rock-salt niobium carbide in Fm-3m | DFT-LDA | density of states within about 0.2 eV of the Fermi energy 0.357 states/eV per atom | average Fermi velocity 8.245 10⁵ m/s
orthorhombic Sn$_4$ZnMgO$_{10}$ in Amm2 | HSE06@PBE | calculated minimum direct band gap 3.325 eV
cubic WNb in Pm-3m | PET-OMAD-S (machine-learned potential) | ΔE vs. Cmmm order 2.430 meV per atom
Ta2O5 in Cmmm, +3% uniaxial strain along [001] | GGA-PBE | unit-cell edge length a 3.846 angstrom | cell parameter along the b axis 13.11 angstrom | c-axis lattice parameter 3.993 angstrom | density ρ 7.290 g/cm3 | average nearest-neighbor distance 1.956 angstrom | shortest O–X distance (X in the first shell) 1.904 angstrom; vs expt.: unstrained Ta2O5 (phase not stated): density = 8.2 g/cm³ (given as specific gravity)
triclinic potassium orthostannate in P-1 | GGA-PBEsol | volume per atom 19.9 Å³ per atom; vs expt.: volume = 19.83 Å³/atom (diffraction)
hexagonal WTaS$_4$ in P-6m2 | rev-vdW-DF2 | density of states within about 0.2 eV of the Fermi energy 0.393 states/eV per atom | modulus of rigidity (Hill average) 35.75 GPa | Young's modulus (Voigt–Reuss–Hill average) 89.53 GPa | C$_{11}$ 221.8 GPa | C$_{12}$ 63.44 GPa | C$_{13}$ 10.23 GPa
monoclinic Al$_3$Cu in C2/m, +1.2% strain applied along the [100] axis | r2SCAN meta-GGA | density of states within about 0.2 eV of the Fermi energy 0.337 states/eV per atom
InGa3S4 in P3m1 | SevenNet-0 (machine-learned potential) (remark: doubtful: it includes the strain energy of another functional's geometry) | formation energy per atom -0.59 eV per atom
orthorhombic GaMgB$_2$C$_2$ in Pmm2 | revTPSS | volume per atom 10.7 Å³ per atom
rhombohedral Mg$_2$SSe in R-3m, (11-20) plane strained biaxially by -2.4% | PET-OMat-S (machine-learned potential) | volume per atom 18.7 Å³ per atom
tetragonal Ga$_2$InB$_2$P$_5$ in I-4m2 | PBE+D3(BJ) | formation energy per atom -0.14 eV per atom
orthorhombic Pb$_3$Se$_2$Te in Immm | WC | formation energy per atom -0.54 eV per atom
hexagonal silica in P6$_3$22, (0001) plane strained biaxially by +1.2% | non-SCC DFTB (tight binding) | lowest zone-center optical phonon frequency (negative if imaginary) -30.16 cm⁻¹
rhombohedral AuKBrI in R3m, under an applied pressure of 1.5 GPa | GGA-PBE | volume per atom 32.7 Å³ per atom
CuPt-ordered GaInSb$_2$ in R3m | GGA-PBEsol (remark: without LO-TO splitting) | top zone-centre optical mode 204 cm⁻¹
monoclinic HfCaRb$_2$Se$_4$ in C2/m, under uniaxial strain of +3.6% in the [100] direction, other dimensions fixed | PET-MAD-S 1.6 (machine-learned potential) | E$_{strained}$ − E$_{unstrained}$ 8.437 meV per atom | uniaxial stress (+ tensile, − compressive) 2.416 GPa